Crystal	Space group	System	Functional	Remark	Result	measured
Ag<sub>6</sub>InSn	P4/mmm, no. 123	(001) biaxial strain, ε = +2%	PET-OMat-S (machine-learned potential)	-	average volume per atom 19.3 A^3/atom	-
1T-SnSe<sub>2</sub>	-	(0001) biaxial strain, ε = +2%	PBEsol+D3(BJ)	without LO-TO splitting	highest Γ-point phonon frequency 229 cm-1	-
CuSbS<sub>2</sub>	R3m, no. 160	under 4 GPa	DFT (PBEsol)	-	average volume per atom 19.9 A^3/atom	CuSbS2 (Pnma) at ambient pressure: volume = 20.70 Å³/atom (diffraction)
ordered InSe<sub>0.75</sub>S<sub>0.25</sub>	-	sheet	DFT (PBEsol)	doubtful	conduction band minimum below the vacuum level 4.58 eV	-
CdGePAs	R3m	-2% uniaxial strain along [0001]	DFT (r2SCAN)	-	DOS near E<sub>F</sub> (about ±0.2 eV) 0.301 states/eV per atom	-
TiTaAl<sub>4</sub>	Amm2, no. 38	under uniaxial strain of -3% in the [010] direction	DFT (PBEsol)	-	maximum distance from Ta to its first-shell neighbors 2.970 Å; average lateral strain 0.887 %	-
1T-NiTe2	P-3m1	-0.75% biaxial strain in the (10-10) plane	PBE+D3(BJ)	-	unit-cell parameter c 5.083 Å; crystallographic density D<sub>x</sub> 8.057 g/cc; mean nearest-neighbour distance 2.570 Å; min. Te–1NN distance 2.570 Å; maximum distance from Te to its first-shell neighbors 2.575 Å; out-of-plane strain normal to (10-10) 0.602 %	unstrained NiTe2 (melonite, P-3m1): density = 7.72 g/cm³; unstrained NiTe2 (melonite, cadmium iodide type, P-3m1): a = 3.869, c = 5.308 Å
ordered WS<sub>1.5</sub>Te<sub>0.5</sub>	Imm2, no. 44	-	PBE+D3(BJ)	-	electron band mass 0.44 m_e	-
Cs4FHI2	Cmmm	-	WC	-	average volume per atom 39.3 A^3/atom	-
InGaAl2P4	R3m	+0.75% biaxial strain in the (10-10) plane	MACE-MPA-0 (machine-learned potential)	-	E<sub>strain</sub> 1.220 meV per atom; avg. in-plane stress (+ = tension) 1.171 GPa	-
CSi<sub>9</sub>	Cm, no. 8	under uniaxial strain of -3.6% in the [001] direction	DFT (r2SCAN)	-	maximum distance from Si to its first-shell neighbors 2.366 Å; average lateral strain 0.693 %	-
GeBiSbS<sub>4</sub>	R3m, no. 160	-	DFT-LDA	doubtful: the gap is so narrow that the bands may be inverted	electron band mass 0.18 m_e	-
IrCoAl<sub>2</sub>	P4/mmm, no. 123	under uniaxial strain of +1.6% in the [100] direction	DFT (PBEsol)	-	magnetic moment per atom 0.05 μB per atom	-
lithium cobalt dioxide	P63mc	-	DFT (PBE)	-	crystallographic density D<sub>x</sub> 4.914 g/cc; mean nearest-neighbour distance 1.964 Å; lattice constant a 2.836 Å; unit-cell parameter c 9.498 Å; min. NN distance for Co 1.927 Å	a = 2.806, c = 9.52 Å (O2); LiCoO2 (layered rhombohedral, R-3m): density = 5.05 g/cm³
Pd<sub>2</sub>Ni<sub>2</sub>GeSi	P-6, no. 174	-	SevenNet-l3i5 (machine-learned potential)	without LO-TO splitting	highest Γ-point phonon frequency 369 cm-1	-
TiMoN2	P-3m1	-	PET-OMat-S (machine-learned potential)	-	formation energy -1.01 eV per atom	-
ordered Ga<sub>0.5</sub>Al<sub>0.5</sub>P	P-4m2, no. 115	-	DFT (PBE)	-	lattice constant a 3.896 Å; unit-cell parameter c 10.99 Å; crystallographic density D<sub>x</sub> 3.157 g/cc; mean nearest-neighbour distance 2.382 Å; min. Ga–1NN distance 2.384 Å; maximum distance from Ga to its first-shell neighbors 2.388 Å	-
Fe<sub>13</sub>Co<sub>3</sub>	P4/mmm, no. 123	-	DFT-LDA	-	DOS near E<sub>F</sub> (about ±0.4 eV) 0.651 states/eV per atom; spin polarization ratio near the Fermi energy -13.73 %; maximum site-projected spin moment 2.619 Bohr magnetons	-
ordered W<sub>0.25</sub>Mo<sub>0.75</sub>Te<sub>2</sub>	Pmm2, no. 25	-	HSE06@PBE	-	theoretical energy band gap 1.12 eV	-
ZrO2	P42/nmc	+1% uniaxial strain along [110]	GW (G0W0@PBE)	-	theoretical energy band gap 5.44 eV	unstrained ZrO2 (tetragonal, P42/nmc): band gap = 5.8 eV
Ca<sub>3</sub>SnI<sub>8</sub>	P3m1, no. 156	(0001) biaxial strain, ε = +1%	DFT-LDA	-	average volume per atom 38.2 A^3/atom	-
fcc Ni	-	spins antiparallel between neighbouring (111) planes	DFT (PBEsol)	-	maximum site-projected spin moment 0.243 Bohr magnetons; ΔE relative to the ferromagnetic (FM) start 59.23 meV per Ni atom	Ni (Fm-3m): ordered moment = 0.6 μB (for Ni, reduced to saturation at 0 K)
Al3As2Sb	I-4m2	-	DFT-LDA	-	elastic stiffness coefficient c<sub>13</sub> 49.63 GPa; elastic stiffness coefficient c<sub>33</sub> 100.8 GPa; elastic stiffness coefficient c<sub>44</sub> 48.76 GPa	-
Na3MoI6	Fm-3m	at 15 GPa	DFT (PBEsol)	-	average volume per atom 26.8 A^3/atom	-